DFT results

At the GGA-PBE level, Ba2Pd4PGe3 in P4mm shows a ρ of 7.392 g cm⁻³, a mean nearest-neighbour (NN) spacing of 2.757 angstrom, an a of 4.476 angstrom, a c-axis length of 10.64 angstrom and an average of the 5 shortest interatomic distances from the Ge site of 2.614 angstrom. According to PET-OMAD-S (machine-learned potential), TiCoSi in Pnma (+3.6% shear strain between [100] and [010]) has a total energy per atom referenced to zero strain of 6.567 meV/atom and a shear stress τ of 4.614 GPa. At the GGA-PBEsol level, ThPd2Si2 in I4/mmm (+2.4% (001) biaxial strain) (remark: without LO-TO splitting) shows a top zone-centre optical mode of 418 1/cm. At the GGA-PBEsol level, CoNi4Si10 in I4/mmm (-1% uniaxial strain parallel to [100]) shows an atomic volume of 13 Å3/atom. According to DFT-LDA, GaBN2 in P3m1 (remark: doubtful: it includes the strain energy of another functional's geometry) has a ΔH_f of -0.7 eV/atom. At the GGA-PBE level, Au2Cu in P-3m1 shows a density of states within about 0.2 eV of the Fermi energy of 0.292 states/eV per atom and a Fermi velocity averaged over the Fermi surface of 11.31 10⁵ m/s. At the PET-OMat-S (machine-learned potential) level, GeSi2N4 in Pm (+2.4% biaxial strain in (001), no Poisson relaxation) shows a total energy per atom referenced to zero strain of 19.20 meV/atom and an average in-plane normal stress (+ tensile, − compressive) of 10.82 GPa. According to PBE+U, ZnCuRh4O8 in F-43m (-3.6% (111) biaxial strain) has a density of states within about 0.4 eV of the Fermi energy of 0.384 states/eV per atom, a total energy per atom referenced to zero strain of 21.78 meV/atom and an average in-plane normal stress (+ tensile, − compressive) of -7.824 GPa. According to GGA-PBE, TlGaPAs in Pmm2 has a K_0 of 55 GPa. At the MACE-MPA-0 (machine-learned potential) level, TiSi3C4 in P-4m2 shows a K_0 of 181 GPa. At the GGA-PBEsol level, ScTe in P63/mmc shows a ΔH_f of -1.2 eV/atom. At the DFT-LDA level, FeCo2Pt in P2/m (under +3.38% shear between [010] and [100]) shows a net spin moment of 1.5 Bohr magnetons per atom. According to GGA-PBE, Ba2CuTeO6 in I4/mmm has a net spin moment of 0.1 Bohr magnetons per atom. At the GGA-PBE level, α-alumina (-3.6% biaxial strain in (0001), no Poisson relaxation) shows a computed band-gap energy of 6.8 eV. Experiment gives unstrained Al2O3 (α (corundum), R-3c) a band gap of 9.0 eV (approximate value). According to r²SCAN, β-cobalt has a density of states within about 0.2 eV of the Fermi energy of 0.735 states/eV per atom, a Fermi velocity averaged over the Fermi surface of 5.078 10⁵ m/s, a spin polarization near the Fermi level of -67.40 % and a largest single-site spin moment (m_max) of 1.872 μB. Measurements on Co (cubic close-packed (fcc), nanocrystalline, Fm-3m) find an ordered moment of 1.8 μB (film, 21.6 nm, for Co, 300 K, SQUID magnetometry). According to PBE+U, VFe5O8 in C2/m has a largest single-site spin moment (m_max) of 4.270 μB.